Mn₂Nb₃VO₁₂ [Pc] | r2SCAN+U | enthalpy of formation -2.72 eV per atom
TiCuAg [P4/nmm] | r2SCAN | ⟨q_Bader⟩(Cu) -0.56 e | ⟨q_Bader⟩(Ag) -0.10 e
SiO₂ [C2/c] | HSE06 | theoretical Eg^dir 7.69 eV | theoretical E_gap with SO coupling 7.48 eV; vs experiment: SiO2 (P42/mnm): optical gap 8.75 eV (single crystal, 290 K, optical absorption threshold); SiO2 (phase not stated): band gap 9.0 eV (indirect)
Rb₄CePa₃O₁₂ [Im-3m] | r2SCAN | mean Bader basin volume V_Bader of Rb 22.9 Å³ | mean Bader basin volume V_Bader of Ce 15.8 Å³ | mean Bader basin volume V_Bader of Pa 15.5 Å³ | mean Bader basin volume V_Bader of O 15.3 Å³
Y₃Mg₇Ru [P6₃/mmc] | r2SCAN | energy width ΔE of the hyperbolic window 0.00 eV | absorptive part ε2 of the interband dielectric function averaged from 800 to 2500 nm 57
ordered W₀.₂₅Mo₀.₇₅B [Amm2] | r2SCAN | maximum ρλ over the transport axes 9.39 ×10⁻¹⁶ Ω m²
Ba₂Ga₃Al₆ [P-62m] | r2SCAN | ε″ (interband, 0.5 eV) 43 | ε″ (interband, 0.75 eV) 40 | ε″ (interband, 1 eV) 33 | ε″ (interband, 1.25 eV) 29 | ε″ (interband, 1.5 eV) 30 | ε″ (interband, 2 eV) 35
Pd₈InSn₂ [C2/m] | r2SCAN | absorptive part ε2 of the interband dielectric function averaged from 800 to 2500 nm 27
Sr3Pd2Si4 [C2/m] | r2SCAN | Pd 4d orbital occupancy per atom 9.4 | occupied Pd 4d band centre relative to EF -3.57 eV | Si 3p orbital occupancy per atom 3.3 | occupied Si 3p band centre relative to EF -2.68 eV
Cs₂Nb₄O₁₁ [Imma] | r2SCAN | me*[001] 1.7 m0 | conduction-band effective mass along a 3.3 m0
La₈Bi₅Sb [I-4] | r2SCAN+rVV10 | plasma frequency 1.30 eV | root-mean-square Fermi velocity 1.58 ×10⁵ m/s | ρ0 × λ 53.6 ×10⁻¹⁶ Ω m² | lowest Drude plasma frequency 1.24 eV | maximum plasma energy ħω_p 1.33 eV | ρλ product along the best axis 50.8 ×10⁻¹⁶ Ω m²
LiCd₂CrF₈ [Cmmm] | r2SCAN+U | mean atomic spin moment of chromium including its induced spin density 3 μB
Mg₇Ga₂Al₂ [C2/m] | r2SCAN | maximum ρλ over the transport axes 15.1 ×10⁻¹⁶ Ω m²
Sc₂Zr₃Zn₃ [Immm] | r2SCAN | real part of the dielectric function at 633 nm 4.5 | imaginary part of the dielectric function at 633 nm 24
Ti₅NbC₅ [C2/m] | r2SCAN | real part of the dielectric function at 633 nm 1.5 | imaginary part of the dielectric function at 633 nm 17
MgZrPt₂Sb₂ [I-42d] | r2SCAN shifted to the HSE06 gap | zero-frequency electronic refractive index 4.21 | ε∞ 17.7 | refractive index at 589 nm 4.88 | Δn(λ → ∞) 0.056 | refractive-index anisotropy at 589 nm 0.022 | E_onset (direct absorption, α = 1/μm) 0.73 eV
LiBa₃Mo₂O₉ [P-3m1] | r2SCAN+U | magnetic moment 0.07 μB/atom
KNaIn₂Br₈ [I-4m2] | r2SCAN+rVV10 | volume 37.3 A^3/atom
Li8OBr3Cl3 [R-3m] | r2SCAN | mean Bader basin volume V_Bader of Li 3.7 Å³ | mean Bader basin volume V_Bader of O 20.4 Å³ | mean Bader basin volume V_Bader of Br 37.3 Å³ | mean Bader basin volume V_Bader of Cl 33.1 Å³
Zr3AlGe5 [Amm2] | r2SCAN | Ge 4p orbital occupancy per atom 2.7 | occupied Ge 4p band centre relative to EF -3.35 eV
LaIrInGa₄ [P4/mmm] | r2SCAN | electric field gradient Vzz at La -3.39 ×10²¹ V/m² | electric field gradient asymmetry η at the lanthanum nucleus 0.00 | magnitude of the La quadrupole coupling constant 16.9 MHz | La NQR frequency ν_NQR (highest line) 3.62 MHz | electric field gradient Vzz at In 5.92 ×10²¹ V/m² | electric field gradient asymmetry η at the indium nucleus 0.00
CuPt₂Te₄ [Cmmm] | r2SCAN+rVV10 | bare conduction-electron plasma energy Ep 2.04 eV | lowest bare plasma energy over all polarisations 1.31 eV | lowest plasmon excitation energy 17.61 eV | solar absorptance αs (opaque) 47 % | daylight transmission at 10 nm thickness 26 % | energy width ΔE of the hyperbolic window 0.00 eV
K3Ce3MnS8 [R-3m] | r2SCAN+rVV10 | ⟨q_Bader⟩(K) 0.82 e | ⟨q_Bader⟩(Ce) 1.96 e | ⟨q_Bader⟩(Mn) 1.30 e | ⟨q_Bader⟩(S) -1.20 e
LaMo2B6 [Immm] | r2SCAN | La 5d partial density of states at the Fermi level per eV per La atom 0.16 | La 4f partial density of states at the Fermi level per eV per La atom 0.19 | Mo 4d partial density of states at the Fermi level per eV per Mo atom 0.77 | B 2p partial density of states at the Fermi level per eV per B atom 0.14
Zr₃InN [P-1] | r2SCAN | theoretical band gap Eg 0.00 eV
Pr₆RuBr₁₀ [P-1] | r2SCAN+rVV10 | ΔE to next VB (same spin) 0.09 eV
TlCuThSe3 [Cmcm] | r2SCAN + SOC | VB spin splitting 0.00 meV | valence-band spin-splitting coefficient α 0.00 eV Å | spin-orbit-induced spin splitting in the conduction band 0.00 meV | linear spin-splitting coefficient of the conduction band 0.00 eV Å
Ra₃Fe₃TaSi₂O₁₄ [P321] | r2SCAN+U | volume 15.1 A^3/atom
Na2LiBN2 [C2/m] | r2SCAN | enthalpy of formation -0.73 eV per atom
Sr₂LaAg₃ [Cmmm] | r2SCAN | density of states at the Fermi level 0.74 per eV per atom
(H₃O)K₂UO₂(C₂O₄)₂(HSeO₃)·H₂O [P-1] | r2SCAN+U | distance to the convex hull 99 meV atom⁻¹ | mass density 3.02 g/cc
dittmarite-type NH₄CoPO₄·H₂O | r2SCAN+U+rVV10 (remark: elastically unstable) | mass density 2.72 g/cc; vs experiment: density 2.66 g/cm³ (orthorhombic)